DFT results

[DFT-PBE] ordered Sn₀.₅Ge₀.₂₅Si₀.₂₅ (space group #12), (110) slab, 12.2 Å thick hydrogen-passivated film: valence band maximum below the vacuum level = 4.76 eV
[DFT (LDA)] W₂MoS₄Se₂, two-dimensional structure (remark: doubtful): valence band maximum below the vacuum level = 6.07 eV
[HSE06@PBE] WSTe (space group #186), two-dimensional structure, 2 monolayers (remark: doubtful): valence band maximum below the vacuum level = 3.33 eV
[PBE+D3(BJ)] Pd3P2S8 (space group P-3m1), sheet, 3 layers: valence band maximum below the vacuum level = 6.20 eV
[DFT-PBEsol] Zn₄SSeTe₂ (space group #156), (11-20) slab, slab thickness = 8.2 Å: valence band maximum below the vacuum level = 5.48 eV
[DFT-r2SCAN] In₂MoO₆ (space group #136), (001) slab, slab thickness = 4.8 Å: valence band maximum below the vacuum level = 5.36 eV
[DFT-PBEsol] MgZnO2 (space group P3m1), (11-20) surface, 6.5 Å film: valence band maximum below the vacuum level = 5.77 eV
[DFT-HSE06] AgCuS (space group #63), (010) slab, slab thickness = 13.5 Å: valence band maximum below the vacuum level = 5.48 eV
[DFT-PBE] chalcopyrite MgSnAs₂ (space group #122), (110) slab, slab thickness = 8.7 Å: valence band maximum below the vacuum level = 5.14 eV
[r²SCAN+rVV10] AgGaSSe (space group #9), (010) slab, slab thickness = 8.2 Å: valence band maximum below the vacuum level = 5.93 eV
[HSE06@PBE] GaAl2AsSb2 (space group P3m1), (11-20) surface, 6.4 Å film: valence band maximum below the vacuum level = 5.28 eV
[HSE06@PBE] alpha-Al₂O₃ (space group #167), (0001) slab, slab thickness = 8.8 Å: valence band maximum below the vacuum level = 7.86 eV
[PBEsol+D3(BJ)] ordered Sn₀.₅Ge₀.₅ (space group #156), (11-20) slab, 8.6 Å thick hydrogen-passivated film: valence band maximum below the vacuum level = 4.49 eV
[DFT-PBEsol] AuLiTe4 (space group P2/c), (010) surface, 4.4 Å film: valence band maximum below the vacuum level = 5.03 eV
[BLYP+D3(BJ)] B1 BaS, (110) slab, slab thickness = 11.4 Å: valence band maximum below the vacuum level = 2.97 eV; vs expt.: BaS (cubic, Fm-3m): ionisation energy = 4.9 eV (298 K, photoelectric threshold)
[HSE06@PBE] Bi₂Sb₂SeTe₅ (space group #6), two-dimensional structure, 2 monolayers (remark: doubtful): valence band maximum below the vacuum level = 5.14 eV
[DFT-PBEsol] o-HfO₂ (space group #29), (010) slab, slab thickness = 15.0 Å: valence band maximum below the vacuum level = 7.11 eV
[rev-vdW-DF2] ordered MoS₁.₅Se₀.₅ (space group #8), two-dimensional structure, 2 monolayers (remark: doubtful): valence band maximum below the vacuum level = 5.19 eV
[DFT-HSE06] SnGeSeTe (space group #160), (11-20) slab, slab thickness = 19.1 Å: valence band maximum below the vacuum level = 4.89 eV
[PBE0@PBE] 2H-WS₂, two-dimensional structure, 2 monolayers: valence band maximum below the vacuum level = 5.95 eV; vs expt.: WS2 (R3m): ionisation energy = 5.74 eV (film, 1 layer)
[DFT-PBEsol] ordered Zr₀.₅Ti₀.₅O₂ (space group #12), (100) slab, slab thickness = 12.2 Å: valence band maximum below the vacuum level = 7.19 eV
[DFT-r2SCAN] ordered Sc₀.₅Al₀.₅N (space group #123), (110) slab, slab thickness = 17.2 Å: valence band maximum below the vacuum level = 3.75 eV
[HSE06@PBE] Si₂GeP₃, two-dimensional structure (remark: doubtful: the result may have an error that comes from the set-up or the analysis): valence band maximum below the vacuum level = 6.16 eV
[PBE+D3(BJ)] SnSSe (space group #156), two-dimensional structure, 3 monolayers (remark: doubtful): valence band maximum below the vacuum level = 6.27 eV
[DFT-r2SCAN] Ge₃SSeTe (space group #156), (11-20) slab, slab thickness = 9.9 Å: valence band maximum below the vacuum level = 4.75 eV
[DFT-HSE06] In₃PAs₂ (space group #44), (010) slab, slab thickness = 19.0 Å: valence band maximum below the vacuum level = 5.28 eV
[revPBE+D3(BJ)] ordered GaTe₀.₅Se₀.₅, two-dimensional structure (remark: doubtful): valence band maximum below the vacuum level = 5.28 eV
[DFT (LDA)] monoclinic ZrO2 (space group P21/c), (010) surface, 5.2 Å film: valence band maximum below the vacuum level = 4.23 eV
[DFT-PBEsol] ordered CdSe₀.₅Te₀.₅ (space group #156), (11-20) slab, slab thickness = 4.4 Å: valence band maximum below the vacuum level = 5.66 eV
[DFT-PBE] BaSnO₂ (space group #14), (010) slab, slab thickness = 16.4 Å: valence band maximum below the vacuum level = 3.11 eV
[DFT-PBE] MgO₂ (space group #166), (11-20) slab, slab thickness = 4.8 Å: valence band maximum below the vacuum level = 4.20 eV
[DFT-PBE] CdGePAs (space group #160), (11-20) slab, slab thickness = 10.2 Å: valence band maximum below the vacuum level = 4.81 eV